Computed values

BEEF-vdW gives CdI2-type S₂Si [#164] ((0001)-plane biaxial strain: +1.5%) an average volume per atom of 20.1 A^3/atom. In experiments on unstrained S2Si (I-42d), the volume is 21.34 Å³/atom (diffraction).
MACE-MPA-0 (machine-learned potential) gives CMoNTa [#44] (remark: without LO-TO splitting) a highest Γ-point phonon frequency of 492 1/cm.